cubic YZrSn4 (F-43m) by DFT-LDA => computed Eg 0.00 eV
orthorhombic Co2ZnGe (Cmmm) by r2SCAN meta-GGA => computed Eg 0.00 eV
Ga2B4N3P3 (C222) by DFT (PBEsol) => computed Eg 0.25 eV
GeSi3 (R3m), -1.6% biaxial strain in the (0001) plane by WC => computed Eg 0.29 eV
tetragonal K2CdPbO4 (I-42m) by TASK => computed Eg 2.23 eV
tetragonal Ca3PbS4 (P4/mmm), at 6 GPa by MS1 => computed Eg 1.13 eV
rhombohedral Ca2Rh3Ni (R-3m), under uniaxial strain of -1% in the [1-100] direction by r2SCAN meta-GGA => computed Eg 0.00 eV
tetragonal platinum(II) sulfate (I-4) by HSE06 hybrid DFT => computed Eg 3.47 eV
stannite Cu2CdSnSe4 (I-42m), -1.2% biaxial strain in the (100) plane by HSE06 hybrid DFT => computed Eg 0.69 eV [measured: unstrained Cu2CdSnSe4 (I-42m): band gap 0.96 eV]
orthorhombic Cs4BiAsSb4 (Fmm2), keeping the Fr4BiAsSb4 lattice by TPSSh => computed Eg 0.81 eV
MgZnSe2 (R3m), at 1.5 GPa by HSE06 hybrid DFT => computed Eg 2.86 eV
K3AuC4N4 (R3c) by optB86b-vdW => computed Eg 4.39 eV